DFT results

compound & symmetry & case & functional & remark & result & observed \\
\hline
PtCoCu$_{2}$Al$_{6}$ & #156 & - & EAM (force field) & - & volume 16 Å³ per atom & - \\
In$_{5}$P$_{2}$As$_{3}$ & #119 & -0.8% biaxial strain in the (110) plane & GFN1-xTB (tight binding) & - & energy relative to the unstrained cell 0.631 meV/atom; mean in-plane stress, positive in tension -0.457 GPa & - \\
Ta$_{2}$WMoN$_{4}$ & #156 & - & HSE06 & - & density of states within about 0.2 eV of the Fermi level 0.244 states/eV per atom & - \\
anatase TiO$_{2}$ & #141 & +0.75% shear strain between [001] and [110] & vdW-DF-cx & - & calculated smallest direct gap 2.424 eV & unstrained TiO2 (anatase, I41/amd): smallest direct gap 3.98 eV (experiment quoted from earlier work) \\
Fe6CN2 & P-31m & - & OFR2 & - & density of states within about 0.2 eV of the Fermi level 0.854 states/eV per atom; spin polarisation near the Fermi level -52.05 %; largest spin moment on one atom 1.610 μB & - \\
Sr$_{2}$CuP$_{2}$O$_{8}$ & #12 & - & PBEsol0 & - & largest spin moment on one atom 0.740 μB; median energy of the optical transitions 15.35 eV & - \\
L21 NbCo$_{2}$Al & - & - & SCAN & doubtful: it includes the strain energy of another functional's geometry & energy of formation -0.6 eV per atom & - \\
KInP$_{2}$S$_{7}$ & #5 & at 0.5 GPa & PBEsol & - & calculated smallest direct gap 2.048 eV & - \\
Lu2ScAlO6 & C2/m & - & HSE06 & - & volume 11 Å³ per atom & - \\
NiCu$_{2}$Mn$_{2}$O$_{6}$ & #146 & - & HSE06 & doubtful: it includes the strain energy of another functional's geometry & energy of formation -1.2 eV per atom & - \\
Nb$_{10}$W & #12 & - & HSE06 & - & calculated band gap 0.0 eV & - \\
BaNa$_{2}$GeSSe$_{3}$ & #36 & - & PET-OMAD-S (machine-learned potential) & - & volume 26 Å³ per atom & - \\
H$_{4}$GeNI$_{3}$ & #146 & - & r2SCAN+D3(BJ) & doubtful: it relaxed to a cell whose proportions differ from the given one's by over 8% & volume 23 Å³ per atom & - \\
Co3Pd & Imm2 & - & WC & doubtful: it includes the strain energy of another functional's geometry & energy of formation 0.1 eV per atom & - \\
La2Ru2PbSi & P4mm & - & PBEsol & - & density of states within about 0.2 eV of the Fermi level 0.846 states/eV per atom & - \\
Pt$_{3}$CoCu$_{6}$Al$_{2}$ & #8 & - & PBEsol & - & volume 13 Å³ per atom & - \\
Ga$_{2}$TeSe$_{4}$ & #12 & - & rVV10 & - & hole mass (harmonic mean over directions) 0.461 m_e & - \\
Zr$_{2}$Au$_{4}$Zn$_{3}$ & #12 & - & r2SCAN & - & density of states within about 0.2 eV of the Fermi level 0.410 states/eV per atom & - \\
GaVO4 & C2/m & on the lattice of GaNbO4 & HSE06 & - & calculated band gap 3.5 eV & - \\
Co$_{5}$Si$_{6}$ & #71 & - & HSEsol & - & calculated band gap 0.0 eV & - \\
SiSe$_{2}$ & #72 & - & LAK & - & onset of strong absorption (10 per μm) 3.822 eV; reflectance at 589 nm 15.86 %; refractive index at 589 nm 2.324; extinction coefficient at 589 nm 0.000; refractive index at 193 nm 2.716; extinction coefficient at 193 nm 1.409 & - \\
Au6Si2O7 & C2/m & on the lattice of Ag6Si2O7 & r2SCAN+rVV10 & - & density of states within about 0.4 eV of the Fermi level 0.143 states/eV per atom & - \\
Ag2CrO2 & P-3m1 & spins 120° spiral & HSE06 & - & largest spin moment on one atom 2.757 μB & - \\
Sr2MoCdO6 & Fm-3m & - & r2SCAN & - & calculated smallest direct gap 2.683 eV & - \\
Ti$_{2}$TaMoC$_{3}$ & #2 & -0.5% biaxial strain in the (010) plane & PET-MAD-S 1.6 (machine-learned potential) & - & volume 12 Å³ per atom & - \\
Ir$_{2}$RhTe$_{8}$ & #2 & - & PET-OMAD-S (machine-learned potential) & without LO-TO splitting & top optical phonon 205 cm⁻¹ & - \\
MgLaIrGe2 & C2 & - & PBEsol & - & density of states within about 0.4 eV of the Fermi level 0.439 states/eV per atom; energy relative to the I-4m2 order 13.45 meV/atom & - \\
MgCd$_{3}$S$_{2}$TeSe & #6 & - & r2SCAN & - & volume 28 Å³ per atom & - \\
Mn$_{2}$CoAl & #216 & -1.5% biaxial strain in the (110) plane & r2SCAN & - & density 6.438 g/cm³; mean distance to the nearest neighbour 2.514 Å; shortest distance from Al to its first shell of neighbours 2.510 Å; longest distance from Al to its first shell of neighbours 2.571 Å; strain normal to the (110) plane 1.032 % & - \\
Ta$_{8}$Co$_{3}$NiAl$_{12}$ & #166 & - & PBEsol & - & density of states within about 0.4 eV of the Fermi level 0.738 states/eV per atom & - \\
CoNi3Cu4 & R3m & - & r2SCAN & - & density of states within about 0.2 eV of the Fermi level 0.700 states/eV per atom; spin polarisation near the Fermi level -55.08 %; largest spin moment on one atom 1.944 μB & - \\
Ta$_{5}$Fe & #123 & - & r2SCAN & - & net moment 0.1 μB per atom & - \\